{"compound": "trigonal Y3Te2Se", "space_group": "P-3m1, #164", "method": "DFT (r2SCAN)", "lowest optical phonon at the zone centre (negative if imaginary) [cm⁻¹]": 85.94}
{"compound": "Cd3Hg2Te5", "space_group": "R3m", "method": "r2SCAN+SOC", "remark": "doubtful: it includes the strain energy of another functional's geometry", "formation energy [eV/atom]": -0.4}
{"compound": "trigonal AlPSiS", "space_group": "P3m1, #156", "method": "PET-OMat-S+D3(BJ) (machine-learned potential)", "elastic constant C44 [GPa]": 15.04, "Poisson's ratio (Hill average)": 0.223}
{"compound": "monoclinic HgPtCl6", "space_group": "C2/m, #12", "system": "under uniaxial strain of +3% in the [001] direction, other dimensions fixed", "method": "rVV10", "energy relative to the unstrained cell [meV/atom]": 2.945, "uniaxial stress, positive in tension [GPa]": 1.194}
{"compound": "cubic ordered CsCl0.25Br0.75", "space_group": "Pm-3m, #221", "method": "DFT (PBEsol)", "volume [Å³/atom]": 45}
{"compound": "orthorhombic ordered Hf0.5Zr0.5AuAl", "space_group": "Amm2, #38", "method": "hybrid DFT (HSE06)", "volume [Å³/atom]": 18}
{"compound": "cubic ordered Hf0.25Ti0.75P", "space_group": "Pm-3m, #221", "method": "hybrid DFT (HSE06)", "density of states within about 0.2 eV of the Fermi level [states/eV per atom]": 0.530}
{"compound": "monoclinic Rb3Cr3Se5S", "space_group": "Cm, #8", "method": "DFT (r2SCAN)", "remark": "doubtful", "electron effective mass [m_e]": 0.48}
{"compound": "tetragonal FePd2Cu", "space_group": "P4/mmm, #123", "system": "under uniaxial strain of +1.5% in the [001] direction, other dimensions fixed", "method": "HISS", "remark": "doubtful: it relaxed to a cell whose proportions differ from the given one's by over 8%", "magnetic moment [μB/atom]": 1.0}
{"compound": "trigonal MgGeTeO6", "space_group": "P312, #149", "method": "DFT (PBEsol)", "formation energy [eV/atom]": -1.7}
{"compound": "rhombohedral CsH", "space_group": "R3m, #160", "lab value": "CsH (Fm-3m): volume 32.40 Å³/atom (diffraction)", "method": "DFT (r2SCAN)", "volume [Å³/atom]": 32}
{"compound": "rhombohedral CoWF6", "space_group": "R-3, #148", "method": "PET-OMat-S (machine-learned potential)", "volume [Å³/atom]": 15}
{"compound": "AgCu5", "space_group": "Cmmm", "method": "DFT (r2SCAN)", "remark": "without LO-TO splitting", "highest zone-center phonon [cm-1]": 232}
{"compound": "cubic PdMgSn", "space_group": "F-43m, #216", "method": "hybrid DFT (HSE06)", "density of states within about 0.2 eV of the Fermi level [states/eV per atom]": 0.369, "mean Fermi velocity [10⁵ m/s]": 11.60, "shear modulus (Hill average) [GPa]": 28.43, "Young's modulus (Hill average) [GPa]": 76.65, "elastic constant C11 [GPa]": 122.2, "elastic constant C12 [GPa]": 64.80}
{"compound": "triclinic Nb3Mo2WRu3Ni3", "space_group": "P-1, #2", "method": "hybrid DFT (HSE06)", "volume [Å³/atom]": 14}
{"compound": "tetragonal RhPtIrAl3", "space_group": "P4mm, #99", "method": "PET-OMAD-S (machine-learned potential)", "bulk modulus [GPa]": 199}